Computed values

We ran SevenNet-0 (machine-learned potential) on B1 indium(III) nitride and found that its ΔEf is 0.25 eV atom⁻¹. As measured, InN (wurtzite, P63mc) has a formation enthalpy of -19.3 kJ/mol.
We ran HSE on cuprite (dicopper oxide) and found that its theoretical band gap is 2.08 eV. In experiments on Cu2O (Pn-3m), the band gap is 2.1 eV (298 K).
We ran WC on wurtzite magnesium sulphide in P6₃mc and found that its hole conductivity effective mass (directional harmonic mean) is 0.680 m0.
We ran GGA-PBEsol on wurtzite cadmium(II) sulfide in P6₃mc (remark: doubtful) and found that its εs is 9.6. In experiments on it, the static permittivity is 8.9 (hexagonal, single crystal).
We ran GGA-PBE on B2 cobalt monosilicide (remark: without LO-TO splitting) and found that its highest Γ-point phonon frequency is 264 cm^-1. Experimentally, CoSi (P213) has a highest zone-centre phonon of 420 cm⁻¹ (single crystal, infrared reflectivity).
When cubic TiCoMoAl in F4̄3m (at the lattice parameters of TiWMoAl) is calculated with GGA-PBE, the average DOS within approximately ±0.2 eV of the Fermi level is 1.033 states/eV per atom, the spin polarization ratio near the Fermi energy is -11.17 %, the highest spin magnetic moment among all atomic sites is 1.558 μ_B, the direction-averaged Drude plasma frequency is 3.833 eV and the direction-averaged ρλ is 10.11 10⁻¹⁶ Ω m².
When ε-FeSi in P213 is calculated with r²SCAN (remark: without LO-TO splitting), the highest Γ-point phonon frequency is 489 cm^-1. Experimentally, it has a highest zone-centre phonon of 466 cm⁻¹ (cubic, single crystal, 20 K, infrared reflectivity with Kramers-Kronig analysis).
When tetragonal SrCdSbF in P4/nmm is calculated with GGA-PBEsol, the V/N is 22.9 Å³/atom.
When monoclinic W₅Mo₃ in P2 is calculated with EAM (force field), the GH is 145.6 GPa, the E_Hill is 375.7 GPa, the Voigt-Reuss-Hill Poisson ratio ν_VRH is 0.290, the polycrystalline longitudinal elastic wave velocity vl is 5.575 km/s, the shear sound speed (polycrystalline) is 3.033 km/s and the Debye temperature from elastic wave velocities is 401.2 K.
When an ultrathin sheet of germanium(II) sulfide is calculated with r²SCAN, the electron affinity is 3.30 eV.
We ran GGA-PBE on trigonal Ti₂CrN₃ in P3̄m1 (uniaxial [0001] strain of +1.5%) and found that its V/N is 9.4 Å³/atom.
We ran SCAN on hexagonal Nb₂W₃C₂N₃ in P6̄m2 (+2% biaxial strain parallel to (0001)) and found that its average DOS within approximately ±0.2 eV of the Fermi level is 0.239 states/eV per atom.
We ran GGA-PBEsol on MgZn2-type ZrRu₂ (P = 4.5 GPa) and found that its average DOS within approximately ±0.4 eV of the Fermi level is 1.026 states/eV per atom.
When Ca2InN in Cmcm is calculated with GGA-PBE, the ΔEf is -0.69 eV atom⁻¹.
When hexagonal AgBSi in P6₃/mmc is calculated with DFT-LDA, the V/N is 13.5 Å³/atom.
When orthorhombic perovskite strontium zirconium oxide in Pnma (+1.5% strain along the [010] axis, no transverse cell relaxation) is calculated with rev-vdW-DF2, the ΔE vs. the undeformed cell is 2.649 meV per atom and the σ_uniaxial (tensile > 0) is 4.011 GPa.